Calculated properties

chalcopyrite AgInTe$_{2}$ by MACE-MPA-0 (machine-learned potential) -> atomic volume 35.1 Å^3/atom [expt.: volume = 33.02 Å³/atom (diffraction)]
MgGeZnSe$_{3}$ in P3m1, trigonal, at 1 GPa by r²SCANh -> atomic volume 20.2 Å^3/atom
CaIrAl$_{4}$Si$_{2}$ in P4/mmm, tetragonal, +3.6% shear strain between [100] and [001] by HSE12 -> calculated band gap E$_{g}$ 0.00 eV
In$_{2}$Ga$_{2}$P$_{3}$Sb in Cm, monoclinic, +1.5% biaxial strain in the (010) plane by PBEsol -> calculated band gap E$_{g}$ 0.00 eV
Cr3Co4 in I4/mmm by PET-OMat-S (machine-learned potential) (remark: doubtful: it relaxed to a cell whose proportions differ from the given one's by over 8%) -> single-crystal elastic constant C11 191.0 GPa, single-crystal elastic constant C12 203.2 GPa, single-crystal elastic constant C13 134.7 GPa, single-crystal elastic constant C33 232.8 GPa, single-crystal elastic constant C44 32.94 GPa
Cs2LiCrH6 in P-3m1, on the lattice of Rb2LiCrH6 by PBEsol+DMFT -> largest persistent d-electron local moment in the paramagnet 3.273 Bohr magnetons, maximum instantaneous local moment of a d shell 3.453 Bohr magnetons
Pd$_{2}$BiTe in P$\bar{6}$m2, hexagonal, -1.2% uniaxial strain along [1-100] by HSE06 -> D(E) averaged from about 0.2 eV below to about 0.2 eV above E$_{F}$ 0.383 states/eV per atom, Fermi velocity averaged over the Fermi surface 6.618 10⁵ m/s, strain energy E$_{s}$ 0.413 meV per atom, uniaxial stress σ (positive in tension) -0.597 GPa
BaSnO$_{3}$ in R$\bar{3}$, rhombohedral, at 10 GPa by r²SCAN -> CBM effective mass 0.38 m_0 [expt.: BaSnO3 (cubic perovskite, Pm-3m): electron mass = 0.36 m_e (film, 7.6e+20 carriers per cm³, degenerate n-type)]
Sn$_{6}$SiO$_{8}$ in F$\bar{4}$3m, cubic by HSE06 -> calculated band gap E$_{g}$ 2.25 eV
Li3Ba2SrAsSb2 in Amm2 by PBEsol -> atomic volume 28.8 Å^3/atom
Pd$_{6}$BiTe$_{2}$ in I4mm, tetragonal by r²SCAN -> theoretical density 10.33 g cm⁻³, average distance from each atom to its closest neighbor 2.705 Å, lattice parameter a 4.158 Å, c lattice constant 20.51 Å, average nearest-neighbor distance at the 12-coordinate Bi site 2.910 Å
AlGaO$_{3}$ in C2/c, monoclinic, on the lattice of ScGaO3 by PBEsol -> directionally averaged hole effective mass (harmonic mean) 2.648 m_0
La$_{2}$ScO$_{2}$ in I4/mmm, tetragonal by HSE06 (remark: doubtful: the k-mesh, or the interpolation on it, may be too coarse) -> D(E) averaged from about 0.2 eV below to about 0.2 eV above E$_{F}$ 0.795 states/eV per atom
AuSnBi in F-43m by RPA@r²SCAN -> heat of formation 0.01 eV/atom
TaAu$_{3}$ in I4/mmm, tetragonal by r²SCAN -> theoretical density 18.58 g cm⁻³, average distance from each atom to its closest neighbor 2.845 Å, lattice parameter a 4.305 Å, c lattice constant 7.443 Å, average nearest-neighbor distance at the 12-coordinate Au site 2.912 Å
Mn$_{2}$FeCo in Imm2, orthorhombic by PBEsol -> D(E) averaged from about 0.2 eV below to about 0.2 eV above E$_{F}$ 1.247 states/eV per atom, Fermi velocity averaged over the Fermi surface 2.235 10⁵ m/s, spin polarisation near the Fermi level 34.62 %, largest local magnetic moment (spin contribution) 2.077 Bohr magnetons, magnetocrystalline anisotropy energy (positive for an easy axis) 0.036 meV per atom, magnetocrystalline anisotropy energy per unit volume (positive values favor an easy axis) 0.537 MJ/m³
BeCu2TiTe4 in I-4 by PBEsol -> heat of formation -0.22 eV/atom
scheelite LiLuF$_{4}$, started as I41/a by r²SCAN (remark: doubtful: it includes the strain energy of another functional's geometry) -> heat of formation -3.99 eV/atom
RhRu$_{7}$ in Fm$\bar{3}$m, cubic by WC (remark: doubtful: it includes the strain energy of another functional's geometry) -> heat of formation 0.10 eV/atom
LiCu$_{7}$O$_{4}$ in C2/m, monoclinic by PBEsol0 -> calculated minimum direct energy gap 3.072 eV
K$_{2}$NaAg$_{3}$C$_{6}$ in C2/m, monoclinic by PBEsol -> calculated band gap E$_{g}$ 1.87 eV
CrPt$_{4}$PdP in P4/mmm, tetragonal by PBEsol -> heat of formation -0.34 eV/atom
FeRh$_{2}$Ge in I4/mmm, tetragonal, spins 120° spiral by PBEsol -> D(E) averaged from about 0.4 eV below to about 0.4 eV above E$_{F}$ 0.949 states/eV per atom, largest local magnetic moment (spin contribution) 2.970 Bohr magnetons, ΔE vs. the FM-start solution 73.75 meV per Fe atom
NaF$_{5}$ in I4$_{1}$/amd, tetragonal by GW (G0W0 from r²SCAN) -> calculated band gap E$_{g}$ 2.26 eV